DFT results

DFT-PBEsol gives NbBi6O12 (R-3) a N(E) within ~0.4 eV of EF of 0.420 states/eV per atom.
r2SCAN+D3(BJ)-ATM gives AgTeS2 (Pmn2_1) (under an applied pressure of 1 GPa) a volume per atom of 23.5 Å3/atom.
DFT (r2SCAN) predicts that TiTaCo2Al4 (Pmm2) ((010) in-plane biaxial strain of -0.75%) has a distance from Al to its farthest first-shell neighbor of 3.011 Å and an εzz (z normal to the (010) plane) of 0.511 %.
In the lab, unstrained GaP (zincblende, F-43m) shows a hole mass of 0.5 m_e (300 K). DFT (LDA) gives wurtzite GaP (+4.5% shear deformation between [1-100] and [0001]) a hole effective mass (harmonic mean over directions) of 0.251 m_0, a strain energy of 5.362 meV per atom and a shear stress τ of 1.899 GPa.
DFT (r2SCAN) predicts that Na2LiCoH6 (P-3m1) has a formation energy per atom of -0.34 eV atom⁻¹.
HSE06+D3(BJ) predicts that HfZrVTe6 (R3) has a largest single-site spin moment (m_max) of 1.876 μ_B.
hybrid DFT (HSE06) predicts that NaK5P2 (P3m1) has a me* of 0.16 m_0.
rev-vdW-DF2 gives LaHBrI (P3m1) a volume per atom of 27.4 Å3/atom.
PBEsol+DMFT predicts that BaTi2ZrO6 (P4/mmm) has a largest long-lived d-shell local moment in the paramagnetic state of 0.127 μ_B, a max. d-shell μ_inst of 1.208 μ_B and a quasiparticle mass enhancement of 1.110.
DFT (r2SCAN) gives Ba2NiAg3Si2 (P3m1) a bulk modulus of 57 GPa.
AM05 predicts that InTaNi2 (P4/mmm) has a volume per atom of 14.7 Å3/atom.
r2SCAN+SOC predicts that IrCu5 (R32) ((10-10) in-plane biaxial strain of -2.25%) has a N(E) within ~0.2 eV of EF of 0.467 states/eV per atom, a strain energy of 9.468 meV per atom and a mean biaxial stress (tension positive) of -5.271 GPa.
As measured, TiPd3 (Pm-3m) has a volume of 13.94 Å³/atom (diffraction). PET-OMat-S (machine-learned potential) predicts that TiPd3 (I4/mmm) has a volume per atom of 15.2 Å3/atom.
WC gives Cr2C (I4/mcm) a volume per atom of 8.8 Å3/atom.
vdW-DF2 gives Sc5PdAl4 (P4/mmm) (remark: doubtful) a N(E) within ~0.2 eV of EF of 0.474 states/eV per atom.
DFT (r2SCAN) gives SrCu6F8 (R-3) ((0001) plane strained biaxially by +2.25%, remaining dimensions unchanged) a me* of 1.05 m_0.